DFT results

According to DFT-r2SCAN, KPb5ScO12 [C2/m, monoclinic] has a shear modulus of 26 GPa and a Young modulus of 69 GPa.
At the DFT-r2SCAN level, ZnGa2GeP4 [I-42m] shows a shear modulus of 57 GPa and a Young modulus of 139 GPa.
According to r2SCAN+U, Ni7Co2O10 [P-1, triclinic] has a shear modulus of 103 GPa and a Young modulus of 263 GPa.
According to DFT-r2SCAN, Ru3Be [R-3m, rhombohedral] has a shear modulus of 96 GPa and a Young modulus of 255 GPa.
According to DFT-r2SCAN, CoRuTe4 [P21/c, monoclinic] has a shear modulus of 60 GPa and a Young modulus of 146 GPa.
According to DFT-r2SCAN, KCo3O6 [Pmm2, orthorhombic] has a shear modulus of 30 GPa and a Young modulus of 78 GPa.
According to r2SCAN+rVV10, Ga2MoO6 [P42/mnm] has a shear modulus of 103 GPa and a Young modulus of 268 GPa.
According to DFT-r2SCAN, Y4Au3ZnPb4 [P-43m, cubic] has a shear modulus of 33 GPa and a Young modulus of 86 GPa.
At the DFT-r2SCAN level, TiW2Cr2Co5Ge5 [Imm2, orthorhombic] shows a shear modulus of 95 GPa and a Young modulus of 241 GPa.
At the DFT-r2SCAN level, PrOsSi [I41md, tetragonal] shows a shear modulus of 23 GPa and a Young modulus of 66 GPa.
According to DFT-r2SCAN, RhSn2 [I4/mcm, tetragonal] has a shear modulus of 55 GPa and a Young modulus of 143 GPa.
At the DFT-r2SCAN level, Tm2BeO4 [Pnma, orthorhombic] shows a shear modulus of 71 GPa and a Young modulus of 180 GPa.
At the DFT-r2SCAN level, PdAs3 [Im-3, cubic] shows a shear modulus of 39 GPa and a Young modulus of 103 GPa.
At the r2SCAN+rVV10 level, Tl5Te3 [I4/mcm, tetragonal] shows a shear modulus of 13 GPa and a Young modulus of 35 GPa.
At the r2SCAN+rVV10 level, InHf2AsTe2 [P-3m1, trigonal] shows a shear modulus of 26 GPa and a Young modulus of 67.2 GPa.
At the r2SCAN+rVV10 level, GaAlSe3 [Pnma, orthorhombic] shows a shear modulus of 22 GPa and a Young modulus of 57 GPa.
At the DFT-r2SCAN level, CeCoSi [Pnma] shows a shear modulus of 69 GPa and a Young modulus of 167 GPa.
At the r2SCAN+rVV10 level, PbLu6Bi9Te24 [Cm, monoclinic] shows a shear modulus of 16 GPa and a Young modulus of 41 GPa.
According to DFT-r2SCAN, SnO2 [Pbcn] has a shear modulus of 96 GPa and a Young modulus of 248 GPa. Experiment gives SnO2 (P42/mnm) a shear modulus of 101.8 GPa (single crystal, average of measured elastic constants) and a Young's modulus of 236 GPa (298 K).
According to DFT-r2SCAN, LaNiIr [Imma, orthorhombic] has a shear modulus of 42 GPa and a Young modulus of 116 GPa.
At the DFT-r2SCAN level, AuReN2 [P63/mmc, hexagonal] shows a shear modulus of 114 GPa and a Young modulus of 300 GPa.
At the DFT-r2SCAN level, Li3AlGeO5 [Pna21, orthorhombic] shows a shear modulus of 52 GPa and a Young modulus of 129 GPa.
At the DFT-r2SCAN level, rock salt LaN [Fm-3m, cubic] shows a shear modulus of 72 GPa and a Young modulus of 183 GPa.
According to DFT-r2SCAN, Ta2CP [P63/mmc, hexagonal] has a shear modulus of 154 GPa and a Young modulus of 383 GPa.